DFT results

Task: estimate the r2SCAN meta-GGA result for GaGd (Cmcm).
Answer: D_calc 7.72 g/cc, E_compound − E_competing phases -36 meV/atom, cohesive energy E_c 4.13 eV atom⁻¹ and density of states at the Fermi energy 0.65 per eV per atom

Task: estimate the r2SCAN meta-GGA result for WC-type CrC (P-6m2).
Answer: shear modulus 256 GPa and Young modulus 622 GPa

Q: What does HSE06 hybrid DFT give for HgIBr (Cmc21)?
A: The calculated min. direct gap is 2.98 eV and the calculated band-gap energy (incl. SOC) is 2.70 eV.
In experiments on HgIBr (alloy, Cmc21), the band gap is 2.7 eV (approximate absorption edge from UV-vis diffuse reflectance).

Q: What does DFT (PBEsol) give for ZrCu2Te3 (C2/m)?
A: The ΔH_f is -0.50 eV atom⁻¹.